| Compound | Space group | Theory | Theoretical E_gap [eV] | experimental value |
|---|---|---|---|---|
| SrCaYRuO6 | Pc | HSE06 hybrid DFT | 2.81 | - |
| Ti2SnO6 | I41/amd | HSE06 hybrid DFT | 3.72 | - |
| InTe | P-6m2 | HSE06 hybrid DFT | 1.02 | InTe (I4/mcm): band gap 0.22 eV (polycrystal, optical absorption) |
| BeAl2O4 | P-3m1 | HSE06 hybrid DFT | 8.36 | BeAl2O4 (Pnma): band gap 9.0 eV (approximate value) |
| Cu2HgSnTeS3 | Cm | HSE06 hybrid DFT | 0.63 | - |
| PbGe24Si11O72 | P1 | HSE06 hybrid DFT | 4.45 | - |
| CuInGaO4 | P2/m | HSE06 hybrid DFT | 2.42 | - |
| LiHfPtGa | F-43m | HSE06 hybrid DFT | 1.82 | - |
| ordered Ga0.5Al0.5As | P63mc | HSE06 hybrid DFT | 1.69 | - |
| Lu2S3 | Pnma | HSE06 hybrid DFT | 1.42 | Lu2S3 (R-3c): band gap 3.44 eV (295 K, optical absorption edge) |
| Sr3GeSe4 | I-43m | HSE06 hybrid DFT | 3.03 | - |
| SrBe4O5 | C2 | HSE06 hybrid DFT | 6.02 | - |
| CoAlO3 | Pna21 | DD-r²SCANH | 3.84 | - |
| Hf6O11(CO3) | P-1 | DFT (PBEsol) | 4.15 | - |
| CuTcO4 | P-1 | HSE06 hybrid DFT | 0.44 | - |
| Hg3Sb4Te4F28 | P-1 | r²SCAN+rVV10 | 0.43 | - |